{"formula": "TiSi15C16", "sg": "P3m1", "case": "(20-21) surface", "xc": "DFT (r2SCAN)", "remark": "may be polar", "surface energy per unit area [J/m^2]": 3.13}
{"formula": "orthorhombic CsSbSe3", "sg": "#71", "xc": "hybrid DFT (HSE06)", "calculated smallest valence-to-conduction band separation at the same k-point [eV]": 1.28}
{"formula": "KMg2Be5P5", "sg": "P63/mmc", "xc": "hybrid DFT (HSE06)", "calculated smallest valence-to-conduction band separation at the same k-point [eV]": 1.70}
{"formula": "Ni13Ir3", "sg": "Amm2", "xc": "DFT (r2SCAN)", "theoretical density [g/cm^3]": 12.21, "formation energy with respect to competing phases [meV/atom]": 27, "cohesive energy of the solid [eV per atom]": 5.10, "total DOS at the Fermi energy [per eV per atom]": 1.18}
{"formula": "L10 CuAu", "sg": "#123", "measured": "formation enthalpy = -18 kJ/mol (at 320 K, by liquid tin solution calorimetry)", "xc": "DFT (r2SCAN)", "E_f [eV per atom]": -0.06}
{"formula": "triclinic Mn13Ge2I24 (-111)", "sg": "#2", "xc": "r2SCAN+U+rVV10", "surface energy per unit area [J/m^2]": 0.20}
{"formula": "hexagonal Cu3Pa7O19 (10-10)", "sg": "#176", "xc": "DFT (r2SCAN)", "surface energy per unit area [J/m^2]": 1.09}
{"formula": "trigonal Al2(AsO4)(PO4)", "sg": "#154", "xc": "DFT (r2SCAN)", "calculated bandgap [eV]": 5.48}
{"formula": "triclinic SrCa2Pb4S7", "sg": "#1", "xc": "r2SCAN+rVV10", "E_f [eV per atom]": -1.44}
{"formula": "L12 Pt3Zn", "sg": "#221", "xc": "DFT (r2SCAN)", "shear modulus μ [GPa]": 73, "elastic modulus [GPa]": 198}
{"formula": "triclinic La3B3N", "sg": "#2", "xc": "DFT (r2SCAN)", "theoretical density [g/cm^3]": 5.70, "formation energy with respect to competing phases [meV/atom]": 43, "cohesive energy of the solid [eV per atom]": 5.76, "total DOS at the Fermi energy [per eV per atom]": 0.32}
{"formula": "cubic LiBiSe2", "sg": "#227", "xc": "DFT (r2SCAN)", "shear modulus μ [GPa]": 24, "elastic modulus [GPa]": 59}
{"formula": "hexagonal Sc3Si2", "sg": "#186", "xc": "DFT (r2SCAN)", "calculated bandgap [eV]": 0.00}
{"formula": "Sc3Rh4Hg2H", "sg": "I4/mmm", "case": "face: (0 0 1)", "xc": "DFT (r2SCAN)", "average surface energy γ_avg of the Wulff particle [J/m^2]": 0.75, "fraction of the Wulff shape covered by the predominant {hkl} family [%]": 59, "flatness of the equilibrium crystal shape": 3.15, "Wulff shape elongation": 1, "equilibrium crystal shape (ECS) sphericity Ψ": 0.73, "formation energy E_f of 5 nm NPs [eV per atom]": -0.531}
{"formula": "ScAl2", "sg": "P6/mmm", "xc": "DFT (r2SCAN)", "shear modulus μ [GPa]": 75, "elastic modulus [GPa]": 176}
{"formula": "GaNbO4", "sg": "C2/m", "xc": "hybrid DFT (HSE06)", "calculated bandgap [eV]": 5.12}
{"formula": "NaTi12B6O6N6", "sg": "P-62m", "xc": "DFT (r2SCAN)", "average volume per atom [Å³/atom]": 10.3}
{"formula": "cubic CsLaTi2O6", "sg": "#221", "xc": "r2SCAN+rVV10", "average volume per atom [Å³/atom]": 12.5}
{"formula": "monoclinic CdZnBe3S5", "sg": "#4", "xc": "HSEsol", "calculated smallest valence-to-conduction band separation at the same k-point [eV]": 4.38, "theoretical density [g/cm^3]": 3.61, "formation energy with respect to competing phases [meV/atom]": 34}
{"formula": "triclinic AlSi2B4O5N4(OH)", "sg": "#2", "xc": "DFT (r2SCAN)", "calculated bandgap [eV]": 4.23}
{"formula": "tetragonal BaMg2PtCu", "sg": "#129", "xc": "DFT (r2SCAN)", "shear modulus μ [GPa]": 15, "elastic modulus [GPa]": 40}
{"formula": "trigonal LiTi20TaC12O11", "sg": "#157", "xc": "DFT-PBEsol", "net magnetic moment μ [μB per atom]": 0.00}
{"formula": "monoclinic Ni9Al2O12", "sg": "#12", "xc": "r2SCAN+U", "theoretical density [g/cm^3]": 6.08, "formation energy with respect to competing phases [meV/atom]": 47}
{"formula": "orthorhombic KNaP2", "sg": "#19", "xc": "the study of doping limits (r2SCAN, against HSE06's band edges)", "E_pin(p-type) − E_VBM [eV]": -0.17, "n-type pinning energy below the CBM [eV]": 0.26, "min(n-type doping limit below CBM, p-type doping limit above VBM) [eV]": -0.17}
{"formula": "tetragonal TiTa2Au", "sg": "#129", "xc": "DFT (r2SCAN)", "shear modulus μ [GPa]": 53, "elastic modulus [GPa]": 145}
{"formula": "hexagonal WSi2N4", "sg": "#194", "xc": "r2SCAN+rVV10", "E_f [eV per atom]": -1.14}
{"formula": "monoclinic MgZnSnGeN4", "sg": "#7", "xc": "hybrid DFT (HSE06)", "calculated bandgap [eV]": 2.65}
{"formula": "trigonal La6Rh5 (11-21)", "sg": "#162", "xc": "DFT (r2SCAN)", "surface energy per unit area [J/m^2]": 0.94}
{"formula": "KMoO2", "sg": "R-3m", "case": "neutral Mo vacancy, Mo-rich", "xc": "r2SCAN+U", "formation enthalpy [eV]": 2.33}
{"formula": "monoclinic Ba11Ca7B12N24", "sg": "#12", "xc": "r2SCAN+rVV10", "calculated bandgap [eV]": 2.62}
{"formula": "triclinic SbB7O12", "sg": "#2", "xc": "DFT (r2SCAN)", "average volume per atom [Å³/atom]": 12.7}
{"formula": "monoclinic TiAs2O7", "sg": "#14", "xc": "hybrid DFT (HSE06)", "calculated smallest valence-to-conduction band separation at the same k-point [eV]": 4.84}